Computed values

| Compound | Space group | System | Method | Remark | Result | experimental value |
|---|---|---|---|---|---|---|
| ZrGeO₄ | #14 | - | r2SCAN+rVV10 | doubtful: it includes the strain energy of another functional's geometry | E_f -2.78 eV per atom | - |
| C15 Cr₂Ti | - | point defect Sn(Ti), 1 in 8 | BLYP | - | electronic density of states near the Fermi level (within about 0.4 eV) 0.852 states/eV per atom | - |
| (100)-oriented InCu₃ surface | #139 | 3.8 Å film | HSE06 hybrid DFT | - | calculated VBM–CBM gap 0.00 eV | - |
| Al₃Pt₅ | #55 | point defect Ni(Al) (next to 2 Al and 10 Pt), 1 in 12 | r2SCAN+rVV10 | - | substitutional energy 1.99 eV | - |
| BaY2NiO5 | Immm | (100) surface, 5.6 Å film | HSE06 hybrid DFT | not the ground state; doubtful: two programs disagree under PBEsol | calculated VBM–CBM gap 3.07 eV | bulk BaY2NiO5 (Immm): band gap = 2.3 eV (photoemission and inverse photoemission) |
| IrBaO₃ | #15 | point defect Bi(Ba) (10-fold site), 1 in 6 | TM | doubtful: it includes the strain energy of another functional's geometry | substitutional energy 4.17 eV | - |
| ZnMgCd₂STe₃ | #8 | - | DFT-LDA | doubtful: it includes the strain energy of another functional's geometry | excess enthalpy over a mechanical mixture of P3m1 Cd₂Zn₂STe₃ and P3m1 Cd₂Mg₂STe₃ 4.187 meV per atom | - |
| Pt₃SrSi₂ | #194 | point defect Co(Pt) (7-fold site), 1 in 18 | DFT (PBEsol) | - | substitutional energy 1.04 eV | - |
| Co3Pd2CuSe8 | R3m | Bi substituting for Pd (4-fold site), 1 in 4 | optB86b-vdW | doubtful: it includes the strain energy of another functional's geometry | substitutional energy 1.45 eV | - |
| (0001)-oriented Ag₂RhMg₆ surface | #164 | 8.7 Å film | r2SCAN+SOC | - | work function φ 3.03 eV | - |
| SnPdRhHf | #216 | - | r2SCAN meta-GGA | - | electronic density of states near the Fermi level (within about 0.4 eV) 0.540 states/eV per atom | - |
| ilmenite-type ZnSiO₃ | - | point defect Cd(Zn), 1 in 8 | r2SCAN meta-GGA | - | substitutional energy 1.20 eV | - |
| ScZrIn | - | (100) film, about 8 Å thick, with Tl for the outermost In | r2SCAN meta-GGA | - | electronic density of states near the Fermi level (within about 0.2 eV) 1.008 states/eV per atom | - |
| Cu₁₁CaSi | #2 | neutral point defect Vac(Cu) (next to 10 Cu), 26-atom cell | r2SCAN meta-GGA | - | electronic density of states near the Fermi level (within about 0.4 eV) 0.311 states/eV per atom | - |
| (100)-oriented Cu₄Ag₃ surface | #139 | 4.2 Å film | HSE12s | - | electronic density of states near the Fermi level (within about 0.2 eV) 0.247 states/eV per atom | - |
| (100)-oriented IrFe₃ surface | #59 | 8.0 Å film | HISS | - | calculated VBM–CBM gap 0.00 eV | - |
| ZrHf₃Pb₂Ba₂O₁₂ | #115 | - | HSE06 hybrid DFT | - | E_f -2.98 eV per atom | - |
| Bi2InO4F | C2/m | (010) surface, 3.4 Å film | vdW-DF-cx | - | E_vac − E_VBM 6.32 eV | - |
| Ni₂ZrSi₂ | #139 | point defect Sn(Si), 1 in 10 | DFT (PBEsol) | - | electronic density of states near the Fermi level (within about 0.4 eV) 0.603 states/eV per atom | - |
| (001)-oriented CoPSe surface | #198 | 13.8 Å film | HSE06 hybrid DFT | - | E_vac − E_VBM 5.67 eV | - |
| (112̄0)-oriented CrMgRbBr₆ surface | #149 | 6.6 Å film | r2SCAN+rVV10 | - | max. atomic spin moment m_s 2.870 Bohr magnetons | - |
| V₂Mg₃O₈ | #64 | point defect Bi(Mg) (site 2 of 2), 1 in 6 | r2SCAN meta-GGA | - | calculated maximum bandgap in the neighbourhood of the Fermi energy 2.096 eV; calculated ε(lowest unoccupied) − ε(highest occupied) 0.030 eV | undoped V2Mg3O8 (Cmce): optical gap = 3.85 eV (fundamental absorption boundary, optical absorption) |
| GaInSc₂N₄ | #47 | point defect C(N) (next to 2 Ga and 4 Sc), 1 in 16 | DFT (PBEsol) | - | substitutional energy 3.91 eV | - |
| ScSb5Se6Te3 | - | sheet | r2SCAN meta-GGA | doubtful | E_vac − E_VBM 4.91 eV | - |
| BaTiO3 | C2221 | - | HSE06 hybrid DFT | - | calculated maximum bandgap in the neighbourhood of the Fermi energy 3.690 eV; calculated ε(lowest unoccupied) − ε(highest occupied) 3.690 eV | BaTiO3 (P4mm): band gap = 3.23 eV |
| AgLaCaSe₃ | #11 | - | DFT-LDA | doubtful: it includes the strain energy of another functional's geometry | E_f -1.48 eV per atom | - |
| (112̄0)-oriented PdY₂Se surface | #166 | 3.9 Å film | DFT (PBEsol) | - | work function φ 3.49 eV | - |
| SnMg₂SrSi | #107 | - | HSE06 hybrid DFT | - | calculated VBM–CBM gap 0.00 eV | - |
| Cu₅Pt₄ | #139 | - | MACE-MPA-0 (machine-learned potential) | - | V/N 13.8 Å^3/atom | - |
| Cu₃CoPt₂Ti₂ | #6 | - | r2SCAN meta-GGA | - | density ρ 11.51 g/cm³; mean NN distance 2.506 Å; length of lattice vector a 4.717 Å; lattice constant b 4.357 Å; lattice constant c 5.162 Å; lattice angle β of the conventional cell 90.61 ° | - |
| (010)-oriented CN surface | #58 | 15.8 Å film | DFT-LDA | doubtful | work function φ 4.57 eV | - |
| ZnZr₂N | #194 | neutral point defect Vac(Zr), 32-atom cell | HSE06 hybrid DFT | - | electronic density of states near the Fermi level (within about 0.4 eV) 0.375 states/eV per atom | - |